Calculated properties

| Crystal | Symmetry | Case | Functional | Remark | Highest zone-center phonon frequency [cm-1] | experimental value |
|---|---|---|---|---|---|---|
| ordered Si₀.₅Ge₀.₅ | R-3m | (0001) plane strained biaxially by +2% | MS2 | without LO-TO splitting | 482 | Si0.5Ge0.5 (diamond-type random alloy, Fd-3m): highest zone-centre phonon = 490 cm⁻¹ (film, 300 K, Raman scattering) |